* (010) delta-cesium lead iodide surface (Pnma), 9.5 Å thick film: HSE06 ionization potential 6.20 eV [experiment: CsPbI3 (orthorhombic perovskite, Pnma): ionisation energy 6.25 eV (film, UPS with fitted band onset)]
* aluminum nitride, neutral N vacancy (V_N) in a sheet, 32 atoms/cell: HSE06@PBE ionization potential 3.12 eV
* (100) orthorhombic SnSi surface (Pmma), d_slab = 4.3 Å, hydrogen termination: PBE ionization potential 4.18 eV
* (100) tetragonal MgPbO2 surface (P4/nmm), 8.0 Å thick film: PBEsol ionization potential 4.93 eV
* magnesium alanate, Cd substituting for Al (Cd_Al) in a sheet, 1/8 substitution: PBEsol (remark: doubtful) ionization potential 7.21 eV
* hexagonal boron nitride (P-6m2), 2D sheet, 4L: PBE (remark: doubtful) ionization potential 5.87 eV
* (11-20) rhombohedral Li2TaNbO6 surface (R-3), 5.2 Å thick film: PBE ionization potential 7.00 eV
* (110) cubic TiPdSi surface (F-43m), 10.3 Å thick film: HSE03 (remark: doubtful: the step to a band edge, which was taken from another method's bands, may not hold here) ionization potential 4.22 eV
* Sc3Sb5Te12, sheet: HSEsol (remark: doubtful) ionization potential 5.46 eV
* rhombohedral indium monotelluride (R3m), 2D sheet, thickness 1 layer: vdW-DF-cx ionization potential 5.42 eV
* trigonal CIPSe (P-31c), 2D sheet, thickness 1 layer: PBEsol+D3(BJ) ionization potential 4.97 eV
* Ga3TeSe2, 2D sheet: r2SCAN ionization potential 5.69 eV